DFT results

Q: What does r²SCAN give for Mo substituting for Hf in HfTiSi4 (space group F222) (1 in 6) (remark: doubtful: it includes the strain energy of another functional's geometry)?
A: The substitution energy is 0.00 eV.

Experiment gives RbAu4In2 (I4/mcm) a = 8.835, c = 8.274 Å (293 K, diffraction).
Q: What does PBEsol give for RbAu4In2 (space group I4/mcm)?
A: The a is 8.834 angstrom, the c is 8.263 angstrom, the density is 11.36 g/cm3, the mean nearest-neighbor separation is 2.844 angstrom and the shortest nearest-neighbor distance is 2.737 angstrom.

Task: estimate the LDA result for a two-dimensional structure of rhombohedral PbBr$_2$ (space group R-3m, #166) (5 monolayers).
Answer: VBM depth below vacuum 7.07 eV

Task: estimate the SCAN result for a Ge$_{\mathrm{Zr}}$[0] center (site 2 of 2) in tetragonal Zr$_2$GeSiO$_8$ (space group I-4, #82) (periodic cell with 24 atoms).
Answer: theoretical HOMO-LUMO gap 1.912 eV

Task: estimate the HSE06 result for a film with its surfaces parallel to the (100) planes of HfO$_2$ (t ≈ 9 Å, outermost Hf atoms replaced with Ti).
Answer: theoretical E$_g$ 3.12 eV

Q: What does GLLB-SC give for a two-dimensional structure of monoclinic MoWS$_2$Te$_2$ (space group Cm, #8) (2 monolayers) (remark: doubtful)?
A: The hole eff. mass (directional harmonic avg.) is 2.421 mₑ.

In experiments on ZrBaO3 (Pm-3m), a = 4.19 Å.
Q: What does PBE give for cubic perovskite ZrBaO$_3$?
A: The a is 4.228 angstrom.

Task: estimate the LDA result for the (101) surface of Ni2TlS2 (space group I4/mmm) (10.7 Å film).
Answer: surface formation energy 0.67 J/m²

Task: estimate the PBE+D4 result for a Li$_{\mathrm{i}}$[0] center in trigonal Al$_2$Ga$_2$N$_3$P (space group P3m1, #156) (32-atom cell, μ$_i$ = μ$_i$(pure element)) (remark: doubtful: it includes the strain energy of another functional's geometry).
Answer: formation energy E$_f$ 1.58 eV

Q: What does PBEsol give for the (11-20) face of trigonal AlGaNP (space group P3m1, #156) (film thickness 8.6 Å)?
A: The mean nearest-neighbor separation is 1.998 angstrom, the film thickness (nucleus to nucleus) is 8.031 angstrom and the shortest nearest-neighbor distance is 1.823 angstrom.

Q: What does PET-MAD-S 1.6 (machine-learned potential) give for orthorhombic Ti$_3$W$_3$ZrHfSi$_8$ (space group Pmm2, #25) (remark: doubtful: it relaxed to a cell whose proportions differ from the given one's by over 8%)?
A: The volume is 15.6 Å^3/atom.

Task: estimate the MACE-MPA-0 (machine-learned potential) result for the (100) face of monoclinic NiCoSi$_4$ (space group C2/m, #12) (film thickness 6.2 Å).
Answer: surface formation energy 1.30 J/m²

Q: What does r2SCAN+D3(BJ) give for rhombohedral CdPbTe$_2$ (space group R3m, #160)?
A: The a is 4.543 angstrom, the c is 25.68 angstrom, the density is 6.237 g/cm3, the mean nearest-neighbor separation is 2.881 angstrom and the average interlayer spacing is 8.561 angstrom.

Task: estimate the PBEsol result for a N$_{\mathrm{C}}$ center in orthorhombic LiC (space group Immm, #71) (on 1 of 16 sublattice sites) (remark: doubtful: the moment doesn't fit the electron count, so bands are partly filled on this k-mesh).
Answer: total spin moment m$_s$ of the cell 0.773 μB and maximum local spin moment 0.077 μB

Task: estimate the PBE result for I substituting for Te in KLiTe (space group P4/nmm) (under -1% of biaxial strain in the (001) plane, 1 in 8).
Answer: a 4.795 angstrom, c 8.193 angstrom, mean distance between the dopant and its 4 nearest neighbours 3.032 angstrom and relative change in mean atomic volume 4.587 %

Task: estimate the PBE result for the (10-10) face of trigonal In$_3$Ag$_2$ (space group P-3m1, #164) (film thickness 4.1 Å).
Answer: theoretical E$_g$ 0.00 eV

Task: estimate the WC result for a two-dimensional structure of MgSnO$_2$ (remark: doubtful).
Answer: VBM depth below vacuum 5.22 eV

Q: What does r²SCAN give for Bi substituting for Te (next to 1 Cd and 3 Hg) in HgCd2STe2 (space group P3m1) (1 in 8)?
A: The a is 4.461 angstrom, the c is 11.14 angstrom, the mean distance between the dopant and its 4 nearest neighbours is 2.835 angstrom and the relative change in mean atomic volume is 0.250 %.

Q: What does AM05 give for orthorhombic V$_2$TiHfO$_8$ (space group C222, #21)?
A: The theoretical E$_g$ is 0.00 eV.

Experimentally, Cu2O (Pn-3m) has a band gap of 2.17 eV (cuprite).
Task: estimate the PBE+U result for cubic Cu$_2$O (space group Pn-3m, #224).
Answer: theoretical E$_g$ 0.58 eV

Task: estimate the LDA result for the (001) face of monoclinic Al$_4$SiO$_8$ (space group C2/m, #12) (film thickness 14.8 Å).
Answer: VBM depth below vacuum 6.94 eV

Task: estimate the HSE06 result for the (11-20) surface of InGaAl3As5 (space group R3m) (6.2 Å film).
Answer: theoretical E$_g$ 0.93 eV

In experiments on Sb2Se3 (Pnma), the electron affinity is 4.15 eV.
Task: estimate the r2SCAN+rVV10 result for a two-dimensional structure of rhombohedral Sb$_2$Se$_3$ (layer count 1).
Answer: electron affinity χ 4.82 eV

Task: estimate the PBEsol+D3(BJ) result for a two-dimensional structure of monoclinic AlSe (space group C2/m, #12) (4 monolayers).
Answer: hole eff. mass (directional harmonic avg.) 0.868 mₑ

Q: What does LDA give for the (001) face of cubic HfOS (space group P2$_1$3, #198) (film thickness 8.4 Å)?
A: The VBM depth below vacuum is 5.42 eV.

Task: estimate the rev-vdW-DF2 result for a two-dimensional structure of 3R-WS$_2$ (layer count 1).
Answer: energy of cleavage 0.37 J/m²

Q: What does HSE06 give for the (11-20) face of trigonal AlScYN$_3$ (space group P3m1, #156) (film thickness 9.5 Å)?
A: The VBM depth below vacuum is 3.75 eV.

Q: What does PET-OMat-S (machine-learned potential) give for the (100) face of tetragonal AlMnY (space group P4/nmm, #129) (film thickness 8.4 Å)?
A: The surface formation energy is 1.30 J/m².

Q: What does vdW-DF2 give for rhombohedral AgLi$_3$H$_4$F$_8$ (space group R-3m, #166)?
A: The m$_e$* is 0.68 mₑ.

Q: What does PBE give for the (100) surface of In2Ga3As5 (space group I-4m2) (6.2 Å film) (remark: doubtful: it includes the strain energy of another functional's geometry)?
A: The surface formation energy is 0.56 J/m².

Q: What does LDA give for 2H-WSSe (space group P6$_3$mc, #186)?
A: The E$_f$ is -0.80 eV per atom.

Task: estimate the LDA result for Al3InN2P2 (space group R3m).
Answer: volume 15.7 Å^3/atom